DFT results

cubic Laves phase NbCr$_{2}$ | PBE (remark: doubtful) | near-Fermi-level density of states (DOS, window half-width ≈ 0.4 eV): 1.009 states/eV per atom
RuCoNiGe$_{6}$ in P3m1 | optB88-vdW | near-Fermi-level density of states (DOS, window half-width ≈ 0.4 eV): 0.481 states/eV per atom
fluorite-type CoSi2 in Fm-3m, (111) surface, 15.3 Å film | r²SCAN | electron work function: 5.2 eV; vs expt.: CoSi2 (Fm-3m): work function = 4.62 eV (polycrystal)
InSb$_{3}$Se$_{3}$Te$_{3}$ in Cm, nanosheet, 1 ML | LDA (remark: doubtful) | electron affinity χ: 5.1 eV
RhIrO$_{4}$ in Cmmm | SevenNet-0 (machine-learned potential) | bulk modulus: 248 GPa
Ta$_{2}$NbB$_{2}$ in P4/mbm | LDA | near-Fermi-level density of states (DOS, window half-width ≈ 0.4 eV): 0.301 states/eV per atom
bcc V, (110)-oriented surface, film thickness 10.5 Å | PET-OMAD-S (machine-learned potential) | surface energy σ: 2.4 J m-2; vs expt.: V (bcc, Im-3m): mean surface energy = 2.5 J/m²
NaCl-type SnSe, (001)-oriented surface, film thickness 9.0 Å | HSE06 | electron affinity χ: 3.7 eV; vs expt.: SnSe (orthorhombic (GeS-type, Pnma)): electron affinity = 4.03 eV ((100) face, photoemission plus optical absorption)
Y$_{4}$HfTi$_{2}$SnO$_{14}$ in C2/m | LDA | m$_{e}$*: 1.54 m_0
AgAl in R$\bar{3}$m, (10$\bar{1}$0)-oriented surface, film thickness 5.9 Å | PET-MAD-S 1.6 (machine-learned potential) | surface energy σ: 1.0 J m-2
ReSTe in F$\bar{4}$3m, (001)-oriented surface, film thickness 15.0 Å | PBEsol | electron work function: 4.8 eV
Na$_{12}$O$_{4}$BrClI$_{2}$ in I4/mmm | MACE-MPA-0 (machine-learned potential) | modulus of rigidity (Hill average): 23.57 GPa | aggregate Young's modulus Y (VRH): 56.37 GPa | maximum zone-centre vibrational frequency of the computational cell: 322.3 1/cm | mixing enthalpy with respect to P4/mmm Na$_{6}$O$_{2}$BrI and P4/mmm Na$_{6}$O$_{2}$ClI: 0.628 meV per atom
GeSiCSn in R3m, (11$\bar{2}$0)-oriented surface, film thickness 5.7 Å | PBE | electron work function: 4.8 eV
Cd$_{4}$ZnS$_{3}$Se$_{2}$ in Imm2, (100)-oriented surface, film thickness 4.1 Å | r²SCAN | valence band maximum below the vacuum level: 6.1 eV
ScAlN$_{2}$ in R$\bar{3}$m, (11$\bar{2}$0)-oriented surface, film thickness 4.6 Å | PBE | surface energy σ: 2.8 J m-2
Ti$_{2}$Br$_{3}$Cl$_{5}$ in P1 | PBE+D3(BJ) (remark: doubtful) | m$_{e}$*: 3.41 m_0
TiNI, S substituting for N in a sheet, 1 in 8 | PBEsol (remark: doubtful) | electron work function: 4.8 eV
Na$_{3}$ICl$_{2}$ in C2/c | SevenNet-0 (machine-learned potential) | E$_{form}$: -1.7 eV atom⁻¹
BaHfO$_{2}$ in R3m, (11$\bar{2}$0)-oriented surface, film thickness 7.4 Å | PBE | valence band maximum below the vacuum level: 2.3 eV
LiPdAl$_{2}$ in Fm$\bar{3}$m, Ag replacing Li (AgLi), 1/8 substitution | LDA | near-Fermi-level density of states (DOS, window half-width ≈ 0.4 eV): 0.211 states/eV per atom
tetragonal WO$_{3}$ in P4/ncc, (100)-oriented surface, film thickness 13.4 Å | BLYP (remark: doubtful: it includes the strain energy of another functional's geometry) | surface energy σ: 0.7 J m-2
Ga₄TeSeS₂ in P3m1, trigonal | PET-OMat-S+D3(BJ) (machine-learned potential) | E$_{form}$: -0.5 eV atom⁻¹
HfTiZrNbO$_{8}$ in P2 | PBE | E$_{form}$: -3.1 eV atom⁻¹
ZrTiSn2S8 in C2/m, neutral Sn interstitial, 24-atom cell | r²SCAN | max. displacement of host atoms: 0.248 Å